Simulation summary

Calculations on PbSe [Cmcm] (at 2 GPa) with GFN1-xTB (tight binding) (remark: doubtful: it relaxed to a cell whose proportions differ from the given one's by over 8%) yield an atomic volume of 25.1 Å³/atom. Measurements on PbSe (Fm-3m) at ambient pressure find a volume of 28.67 Å³/atom (298 K, diffraction). With LDA, we obtain for Pb₂TiNbO₆ [P4/mmm, no. 123] a density of states within about 0.2 eV of the Fermi energy of 0.231 states/eV per atom and a maximum local spin moment of 0.000 Bohr magnetons. Calculations on MnPt₂Al [Fm3̄m, no. 225] with PBEsol yield an atomic volume of 14.4 Å³/atom. Calculations on Sc2GaAl2As5 [Imm2] with PBEsol yield an atomic volume of 24.7 Å³/atom.